First-principles data

RbTlO in P4/nmm by revPBE+D3(BJ) (remark: doubtful: it relaxed to a cell whose proportions differ from the given one's by over 8%) -> lowest optical phonon at the zone centre (negative if imaginary) 20.23 cm⁻¹
ScInN$_{2}$ in P3m1 by LDA (remark: without LO-TO splitting) -> highest zone-center phonon 573 cm⁻¹
zinc blende AlP by r²SCAN -> shear modulus (Hill average) 52.12 GPa, Young's modulus (Hill average) 131.3 GPa, elastic constant C11 138.1 GPa, elastic constant C12 67.36 GPa, elastic constant C44 67.59 GPa
Y$_{4}$Ti$_{3}$SnO$_{14}$ in R$\bar{3}$m, +3% shear strain between [1-100] and [11-20] by r²SCAN -> energy relative to the unstrained cell 3.789 meV/atom, shear stress 3.358 GPa
Mn2Mo in P63/mmc by GGA-PBE -> volume 12.4 Å³ per atom
SnGe$_{7}$Si$_{4}$ in Cm by GGA-PBE -> volume 23.6 Å³ per atom
NaFeN in P6$_{3}$mc, -1% biaxial strain in the (10-10) plane by LDA -> calculated smallest direct gap 0.621 eV
Ga$_{2}$Al$_{2}$AsP$_{3}$ in Fmm2 by GGA-PBE -> hole mass (harmonic mean over directions) 0.248 m_e
SnGe$_{2}$Te$_{3}$ in Cm, -3% biaxial strain in the (100) plane by GGA-PBE (remark: doubtful) -> energy relative to the unstrained cell 17.50 meV/atom
TaMoO$_{4}$ in P$\bar{4}$2$_{1}$m by GGA-PBE (remark: doubtful: it includes the strain energy of another functional's geometry) -> formation energy -2.31 eV per atom
MnCoNi$_{6}$ in R$\bar{3}$m by r²SCAN -> magnetic moment 1.17 μB per atom
InP, +2.4% uniaxial strain along [001] by GFN1-xTB (tight binding) -> volume 26.8 Å³ per atom; vs lab value: unstrained InP (F-43m): volume = 25.03 Å³/atom (diffraction)
SbBP$_{2}$ in P3m1 by r²SCAN+D4 -> density of states within about 0.4 eV of the Fermi level 0.196 states/eV per atom
TaNbCrN3 in Imm2 by LDA (remark: doubtful: it includes the strain energy of another functional's geometry) -> formation energy -1.13 eV per atom
SnSi4C5 in R3m, -1.5% biaxial strain in the (10-10) plane by GFN1-xTB (tight binding) -> volume 11.4 Å³ per atom
ordered GaTe0.25Se0.25S0.5 in No. 156 by MACE-MPA-0+D3(BJ) (machine-learned potential) (remark: without LO-TO splitting) -> highest zone-center phonon 315 cm⁻¹